DFT results

crystal; symmetry; case; measured; method; remark; result
Pt2NiCu9; P-3m1; Pd substituting for Pt, 1 in 6; -; r²SCAN; -; DOS within ~0.4 eV of EF 0.534 states/eV per atom
Sc4Ir2Rh; R-3m; (0001) surface, 7.3 Å film; -; GGA-PBEsol; -; surface formation energy 1.20 J m-2
Ca3Au4Zn2In2; P-3m1; neutral In-on-Au antisite (8-fold site), 33-atom cell; -; r²SCAN; -; DOS within ~0.4 eV of EF 0.457 states/eV per atom
ZnBr2; I-42d; -; ZnBr2 (I41/acd): volume 29.42 Å³/atom (diffraction); GGA-PBEsol; -; atomic volume 29.3 A^3/atom
ZrPt6Sn; P4/mmm; substitutional Sb impurity at the Sn site, 1/4 substitution; -; PET-OMat-S (machine-learned potential); -; substitution energy E_sub 0.96 eV
Rh2MoO6; P4_2/mnm; neutral O interstitial, periodic cell with 36 atoms; -; PBEsol+DMFT; -; "max. long-lived d moment (PM state) 0.054 μ_B; largest instantaneous d-shell magnetic moment 1.527 μ_B"
LaYPt2; Amm2; substitutional Zr impurity at the La site, 1/6 substitution; -; HSE; -; DOS within ~0.4 eV of EF 0.553 states/eV per atom
Ge3ZnO4; Pm; -; -; DFT-LDA; -; atomic volume 14.0 A^3/atom
Ti3NbMn4; Pmmm; substitutional Cd impurity at the Mn site (next to 4 Nb and 4 Ti), 12.5% Cd doping; -; GGA-PBEsol; doubtful; net spin magnetisation per cell 1.072 μ_B
PdAuSn (110); I4mm; 15.0 Å thick film; -; HSE12s; -; DOS within ~0.2 eV of EF 0.269 states/eV per atom
Sc3Pd2Al3Ga; P-6; -; -; SevenNet-0 (machine-learned potential); -; K0 97 GPa
Fe2Pd6Ag; C2/m; -; -; r²SCAN; -; atomic volume 14.7 A^3/atom
HfFeGe (001); I4/mmm; 6.6 Å thick film; -; BEEF-vdW; -; workfunction 3.64 eV
Zr4N5 (001); C2/m; 13.6 Å thick film; -; HSE; doubtful: it includes the strain energy of another functional's geometry; surface formation energy 1.36 J m-2
Zr2Co12P7; P-6; Nb substituting for Zr (18-fold site), 1 in 4; -; r²SCAN+rVV10; -; "DOS within ~0.4 eV of EF 0.409 states/eV per atom; spin polarization ratio near the Fermi energy 15.92 %; net spin magnetisation per cell 15.8 μ_B; largest atomic spin magnetic moment 1.254 μ_B"
Zr2VC; P6_3/mmc; -; -; MACE-MPA-0 (machine-learned potential); -; formation energy from the elements -0.17 eV per atom